Task: estimate the RPBE result for rhombohedral Ba2 H1 N1 (R-3m, rhombohedral) (-0.5% biaxial strain in the (0001) plane).
Answer: elastic strain energy 0.336 meV atom⁻¹ and mean in-plane stress (negative in compression) -0.428 GPa

Task: estimate the PET-MAD-S 1.6 (machine-learned potential) result for BiGaN2 (P-4m2) (remark: doubtful: the cell is unstable against strain in DFT).
Answer: c11 177.1 GPa, c12 60.53 GPa, c13 102.7 GPa, c33 186.9 GPa and c44 -123.5 GPa

As measured, unstrained Pd (Fm-3m) has a band gap of 0 eV (a metal, no gap).
Task: estimate the r2SCAN meta-GGA result for Pd (+1.5% biaxial strain in the (001) plane).
Answer: calculated energy band gap 0.00 eV

Q: What does PET-MAD-S 1.6 (machine-learned potential) give for orthorhombic N4 Nb1 Ta1 Ti2 (Cmmm, orthorhombic)?
A: The lowest optical-branch frequency at the BZ center (negative for an imaginary mode) is -215.2 cm-1.

Q: What does DFT (PBEsol) give for hexagonal Ga2 Ta1 (P6/mmm, hexagonal) (remark: without LO-TO splitting)?
A: The maximum zone-center phonon frequency (no LO-TO splitting) is 212 cm-1.

In the lab, unstrained Sn (I41/amd) shows a volume of 27.06 Å³/atom (298 K, diffraction).
Q: What does r2SCAN meta-GGA give for β-Sn (I4_1/amd, tetragonal) (+4.5% biaxial strain in the (001) plane)?
A: The cell volume per atom is 29.2 Å³/atom.

When In1 P1 (F-43m) is measured, the volume is 25.27 Å³/atom (diffraction).
Q: What does PBEsol+D3(BJ) give for In1 P1?
A: The cell volume per atom is 25.2 Å³/atom.

Experimentally, unstrained Pb1 S1 (Fm-3m) has a band gap of 0.4 eV (bulk).
Task: estimate the r2SCAN+rVV10 result for cubic Pb1 S1 (Fm-3m, cubic) (on the lattice of PbSe).
Answer: calculated energy band gap 0.91 eV

As measured, unstrained CdSe (wurtzite, P63mc) has a bulk modulus of 53 GPa.
Q: What does DFT (PBEsol) give for zincblende CdSe (-2.4% uniaxial strain along [001])?
A: The bulk modulus is 53 GPa.

In the lab, unstrained Mg3Sb2 (P-3m1) shows a volume of 26.18 Å³/atom (diffraction).
Task: estimate the DFT (PBEsol) result for trigonal Mg3Sb2 (+1.5% biaxial strain in the (0001) plane).
Answer: cell volume per atom 26.4 Å³/atom

Task: estimate the DFT (PBE) result for trigonal ordered In0.5Ga0.5N (P3m1, trigonal) (-1.2% biaxial strain in the (0001) plane).
Answer: effective mass of electrons 0.06 m_e

Experimentally, Na2O (Fm-3m) has a volume of 14.25 Å³/atom (diffraction).
Q: What does DFT (PBEsol) give for antifluorite Na2O?
A: The cell volume per atom is 14.0 Å³/atom.